At the PBEsol level, the CuPt-ordered Ga0.5Al0.5As(11-20) surface (space group R3m) (4.0 Å film) shows a calculated direct gap Eg,dir of 1.827 eV.
According to PBE0@PBE, the (010) surface of CdZnSe2 (space group Cm) (6.2 Å film) has a calculated direct gap Eg,dir of 3.525 eV. Experimentally, bulk CdZnSe2 (alloy, F-43m) has a band gap of 2.1 eV (experimental value quoted from Adachi's 2009 compilation).
At the r2SCAN+D3(BJ) level, a 2D slab of W2SSe2Te (space group Cm) (1 layer) (remark: doubtful) shows an EA of 3.34 eV.
At the HSE06@PBE level, a neutral Ga vacancy in wurtzite GaN (space group P63mc) (36-atom cell) shows a calculated widest DOS gap near the Fermi level EF of 1.048 eV, a calculated E_gap (HOMO-LUMO) of 0.429 eV, a net spin magnetic moment per cell of 3 μ_B and a maximum local spin moment of 0.237 μ_B. Experimentally, undoped GaN (wurtzite, P63mc) has a band gap of 3.4 eV (optical).
According to PBEsol, the point defect Va_{As} (q = 0) in chalcopyrite BeSiAs2 (32-atom cell, from the pure elements) has a defect formation energy of 3.19 eV.
At the PBEsol level, the point defect Va_{Te} (q = 0) (site 5 of 6) in a sheet of BiSb3Te6 (20-atom cell) (remark: doubtful) shows an ionization potential (IP) of 4.78 eV.
According to LDA, a 2D slab of GeSb2Se2Te2 (remark: doubtful) has an ionization potential (IP) of 4.84 eV.
At the PBE+D3 level, α-cristobalite germanium(IV) oxide (space group P41212) shows a calculated bandgap energy of 3.38 eV. Experiment gives GeO2 (rutile, P42/mnm) an optical gap of 5.35 eV (direct-allowed transition).
According to PBEsol, the point defect Zn_{In} (site 2 of 2) in In2GaP3 (space group P3m1) (1 in 8) has a substitutional energy of 0.45 eV.
According to LDA, a 2D slab of SnGeBi4Te8 (space group P-1) (1 layer) (remark: doubtful: it includes the strain energy of another functional's geometry) has an enthalpy of formation of -0.11 eV per atom.
According to r2SCAN, the (001) surface of pyrite-type NiAs2 (space group Pa-3) (11.6 Å film) has a DOS within ~0.2 eV of EF of 0.211 states/eV per atom.
At the PBE level, the point defect Va_{P} (q = 0) in Si2P2O (space group Cmc21) (30-atom cell) shows a calculated widest DOS gap near the Fermi level EF of 0.810 eV and a calculated E_gap (HOMO-LUMO) of 0.000 eV.
At the LDA level, Si2GeN4 (space group P21/m) (remark: doubtful: it includes the strain energy of another functional's geometry) shows an enthalpy of formation of -1.14 eV per atom.
At the PBEsol level, the ordered Cd0.2Zn0.8Se(100) surface (space group I-4m2) (6.1 Å film) shows a mean nearest-neighbour distance of 2.427 Å, a geometric slab thickness excluding atomic radii of 4.551 Å and a min. internuclear distance of 2.390 Å.
According to PBE, the In4GaAs4Sb(11-20) surface (space group R3m) (6.5 Å film) has an ionization potential (IP) of 4.82 eV.
At the PBEsol level, Al3GaAs2Sb2 (space group Pmm2) shows an enthalpy of formation of -0.22 eV per atom.
At the PBE level, the point defect N_{C} in TiNbC2 (space group R-3m) (1 in 14) shows a substitutional energy of -1.32 eV.
According to r2SCAN, Y2GeSiO7 (space group Cm) has a calculated bandgap energy of 5.15 eV.
According to PBE+D3, the ordered InP0.5Sb0.5(11-20) surface (space group R3m) (8.8 Å film) (remark: doubtful: it includes the strain energy of another functional's geometry) has a surface energy σ of 0.52 J/m².
At the LDA level, NaLiTa2O6 (space group R3) (remark: doubtful: it includes the strain energy of another functional's geometry) shows an excess enthalpy over a mechanical mixture of R-3 LiTaO3 and R-3 NaTaO3 of 8.330 meV per atom.
According to PBEsol, the rock salt hafnium(III) nitride(001) surface (11.3 Å film) has a workfunction of 2.34 eV. As measured, HfN (Fm-3m) has a work function of 3.7 eV.
At the PBE+D3(BJ) level, a 2D slab of TiSSe (space group P63mc) (2 layers) (remark: doubtful) shows a workfunction of 5.49 eV.
At the SCAN level, a 2D slab of aluminum monophosphide (AlP) shows an ionization potential (IP) of 5.56 eV.
At the r2SCAN level, the TiPtSi2(100) surface (space group Pmn21) (8.0 Å film) shows a surface energy σ of 1.13 J/m².
At the PBEsol level, a (11-20)-oriented surface of magnesium silicon nitride (MgSiN2) (space group P3m1) (4.6 Å film) shows a surface energy σ of 1.38 J/m².
At the HSE06@PBE level, the (001) surface of rock-salt MgSe (space group Fm-3m) (13.6 Å film) shows a calculated bandgap energy of 2.71 eV. In experiments on bulk MgSe (zincblende, F-43m), the band gap is 4.0 eV.
At the r2SCAN level, the point defect Au_{Ag} (q = 0) in L12 Au3Ag (32-atom cell) shows a mean radial shift ⟨Δr⟩ of the defect's first neighbours (negative if inward) of 0.006 Å and a largest displacement magnitude among host-lattice atoms of 0.006 Å.
According to PBEsol, the point defect P_{S} in Zn6SSe5 (space group P3m1) (1 in 4) has a substitutional energy of 2.18 eV.
According to PBEsol, NbMoCSi (space group P3m1) (remark: doubtful: the average over energy may be far from the value at the Fermi level itself, and can even change the other way) has a DOS within ~0.4 eV of EF of 0.605 states/eV per atom.
According to PBE, the AlBN2(010) surface (space group Pmc21) (5.0 Å film) has an EA of 3.22 eV.
According to PBEsol, the Ti2Ga(10-10) surface (space group P63/mmc) (3.9 Å film) has a mean nearest-neighbour distance of 2.585 Å, a geometric slab thickness excluding atomic radii of 2.571 Å and a min. internuclear distance of 2.531 Å.
According to r2SCAN, the wurtzite indium monophosphide(11-20) surface (space group P63mc) (6.2 Å film) has a mean nearest-neighbour distance of 2.525 Å, a geometric slab thickness excluding atomic radii of 4.561 Å and a min. internuclear distance of 2.496 Å.